First-principles data

| Crystal | Space group | System | Functional | Remark | Result | expt. |
|---|---|---|---|---|---|---|
| Bi2Te2Se | R-3m | -1% biaxial strain in the (0001) plane | PBE+D3(BJ) | - | unit-cell edge length a 4.255 Å; unit-cell parameter c 30.08 Å; ρ 7.944 g cm⁻³; average nearest-neighbour interatomic distance 3.050 Å; d_min(Te–first shell) 3.043 Å; d_max from Te to its first coordination shell 3.043 Å | unstrained Bi2Te2Se (R-3m): a = 4.28, c = 29.86 Å; unstrained Bi2Te2Se (kawazulite, R-3m): density 8.08 g/cm³ (calculated from X-ray cell) |
| BiGaMn6 | P-6m2 | +1.6% axial strain in the [0001] direction | PBE | - | unit-cell edge length a 5.395 Å; unit-cell parameter c 4.343 Å; ρ 9.226 g cm⁻³; average nearest-neighbour interatomic distance 2.542 Å; d_min(Mn–first shell) 2.379 Å; d_max from Mn to its first coordination shell 3.016 Å | - |
| Al3InO8Zn2 | Cm | -1.5% (100) biaxial strain | PBE | - | unit-cell edge length a 17.45 Å; cell parameter along the b axis 3.132 Å; unit-cell parameter c 5.463 Å; ρ 5.088 g cm⁻³; average nearest-neighbour interatomic distance 1.920 Å; d_min(Al–first shell) 1.800 Å | - |
| HfN5Nb2TaZr | Imm2 | - | r2SCAN | - | unit-cell edge length a 3.142 Å; cell parameter along the b axis 4.429 Å; unit-cell parameter c 16.03 Å; ρ 10.52 g cm⁻³; average nearest-neighbour interatomic distance 2.202 Å; d_min(N–first shell) 2.177 Å | - |
| CoCr3Nd2 | Cmcm | - | PBE | - | unit-cell edge length a 5.762 Å; cell parameter along the b axis 8.444 Å; unit-cell parameter c 9.204 Å | - |
| GaInN2 | P3m1 | -1.5% (11-20) biaxial strain | PBEsol | - | unit-cell edge length a 3.327 Å; unit-cell parameter c 16.26 Å; ρ 6.700 g cm⁻³; average nearest-neighbour interatomic distance 2.001 Å; d_min(N–first shell) 1.911 Å; d_max from N to its first coordination shell 2.156 Å | - |
| PtPdNi2Si4 | Pm | - | PBEsol | - | unit-cell edge length a 5.346 Å; cell parameter along the b axis 3.418 Å; unit-cell parameter c 5.797 Å; ρ 8.329 g cm⁻³; average nearest-neighbour interatomic distance 2.320 Å; β (conventional cell) 90.05 deg | - |
| ZrTaNb2N4 | P-6m2 | -1.5% uniaxial strain along [0001] | r2SCAN | - | unit-cell edge length a 3.017 Å; unit-cell parameter c 11.01 Å; ρ 9.830 g cm⁻³; average nearest-neighbour interatomic distance 2.201 Å; d_min(Ta–first shell) 2.208 Å; d_max from Ta to its first coordination shell 2.208 Å | - |
| SSe3Sn2 | P-3m1 | +0.5% (0001) biaxial strain | r2SCAN+D3(BJ) | - | unit-cell edge length a 3.804 Å; unit-cell parameter c 24.50 Å; ρ 5.480 g cm⁻³; average nearest-neighbour interatomic distance 2.675 Å; d_min(S–first shell) 2.615 Å; d_max from S to its first coordination shell 2.615 Å | - |
| GaIn6Sb7 | R3m | - | PBE | - | unit-cell edge length a 4.652 Å; unit-cell parameter c 79.76 Å; ρ 5.367 g cm⁻³; average nearest-neighbour interatomic distance 2.832 Å; d_min(Ga–first shell) 2.702 Å; d_max from Ga to its first coordination shell 2.799 Å | - |
| NaBa3N | P63/mmc | - | PBEsol | - | unit-cell edge length a 8.358 Å; unit-cell parameter c 6.858 Å; ρ 3.594 g cm⁻³; average nearest-neighbour interatomic distance 2.999 Å; d_min(Ba–first shell) 2.701 Å; d_max from Ba to its first coordination shell 2.701 Å | a = 8.441 Å |
| LaNaO6Zr2 | Imm2 | +1.2% (001) biaxial strain | PBEsol | - | unit-cell edge length a 5.851 Å; cell parameter along the b axis 8.153 Å; unit-cell parameter c 5.677 Å; ρ 5.399 g cm⁻³; average nearest-neighbour interatomic distance 2.144 Å; d_min(La–first shell) 2.348 Å | - |
| PtS4Sn | - | two-dimensional structure, +3% uniaxial strain along the shortest lattice vector | r2SCAN | - | unit-cell edge length a 3.715 Å; cell parameter along the b axis 6.191 Å; average nearest-neighbour interatomic distance 2.430 Å; distance between the outermost atomic planes 2.775 Å; d_min(Pt–first shell) 2.396 Å; d_max from Pt to its first coordination shell 2.421 Å | - |
| Al4Cu3Ni | R3 | - | PBEsol | doubtful | unit-cell edge length a 6.681 Å; unit-cell parameter c 8.026 Å; mean distance d_avg of the 13 nearest atoms from the Cu site 2.693 Å | - |
| EuAg5 | P6/mmm | -1% biaxial strain in the (0001) plane | PBE | - | unit-cell edge length a 5.614 Å; unit-cell parameter c 4.733 Å; ρ 8.885 g cm⁻³; average nearest-neighbour interatomic distance 2.900 Å; d_min(Eu–first shell) 3.241 Å; d_max from Eu to its first coordination shell 3.672 Å | unstrained EuAg5 (P6/mmm): a = 5.62, c = 4.644 Å (diffraction) |
| B4FeNiW4 | C2/m | +3% (100) biaxial strain | PBEsol | - | unit-cell edge length a 8.303 Å; cell parameter along the b axis 3.260 Å; unit-cell parameter c 8.644 Å; ρ 14.04 g cm⁻³; average nearest-neighbour interatomic distance 2.108 Å; d_min(Ni–first shell) 2.116 Å | - |
| Cu2In2SSe3 | C2 | -0.8% axial strain in the [010] direction | PBE | - | unit-cell edge length a 13.04 Å; cell parameter along the b axis 5.738 Å; unit-cell parameter c 5.807 Å; ρ 5.336 g cm⁻³; average nearest-neighbour interatomic distance 2.414 Å; d_min(Cu–first shell) 2.288 Å | - |
| IrMo3O8 | R-3 | -1.6% (0001) biaxial strain | PBE | - | unit-cell edge length a 6.942 Å; unit-cell parameter c 8.741 Å; ρ 8.303 g cm⁻³; average nearest-neighbour interatomic distance 2.016 Å; d_min(Mo–first shell) 2.008 Å; d_max from Mo to its first coordination shell 2.045 Å | - |
| IMoSb | P-6m2 | P = 1.5 GPa | rev-vdW-DF2 | - | unit-cell edge length a 3.408 Å; unit-cell parameter c 14.05 Å; ρ 8.100 g cm⁻³; average nearest-neighbour interatomic distance 2.782 Å; mean distance d_avg of the 3 nearest atoms from the Sb site 2.765 Å | - |
| CrVO4-type FeO4P | - | +1% (001) biaxial strain | PBE | - | unit-cell edge length a 5.360 Å; cell parameter along the b axis 8.000 Å; unit-cell parameter c 6.403 Å; ρ 3.648 g cm⁻³; average nearest-neighbour interatomic distance 1.613 Å; d_min(O–first shell) 1.537 Å | FeO4P (Cmcm): a = 5.231, b = 7.774, c = 6.333 Å (neutron powder diffraction, on the paper's own axes); FeO4P (ε, Cmcm): density 3.86 g/cm³ (average of three determinations, metastable high-pressure phase, crystal structure) |
| Se4SiZr | P-4m2 | - | PBEsol | - | unit-cell edge length a 4.413 Å; unit-cell parameter c 6.862 Å; ρ 5.407 g cm⁻³; average nearest-neighbour interatomic distance 2.541 Å; d_min(Se–first shell) 2.513 Å; d_max from Se to its first coordination shell 2.569 Å | - |
| Ge2Pd2Sr | I4/mmm | - | r2SCAN | - | unit-cell edge length a 4.398 Å; unit-cell parameter c 10.31 Å; ρ 7.422 g cm⁻³; average nearest-neighbour interatomic distance 2.696 Å | a = 4.397, c = 10.065 Å (ThCr2Si2-type body-centered tetragonal, X-ray powder diffraction) |
| Nd2VCrO6 | P4/mmm | at 8 GPa | PBE | - | unit-cell edge length a 3.816 Å; unit-cell parameter c 7.626 Å; ρ 7.290 g cm⁻³; average nearest-neighbour interatomic distance 2.058 Å; d_min(Nd–first shell) 2.667 Å; d_max from Nd to its first coordination shell 2.728 Å | - |
| B2Co2FeNi | Cm | -1% (001) biaxial strain | PBE | - | unit-cell edge length a 6.958 Å; cell parameter along the b axis 4.170 Å; unit-cell parameter c 5.025 Å; ρ 8.034 g cm⁻³; average nearest-neighbour interatomic distance 2.111 Å; d_min(Ni–first shell) 2.111 Å | - |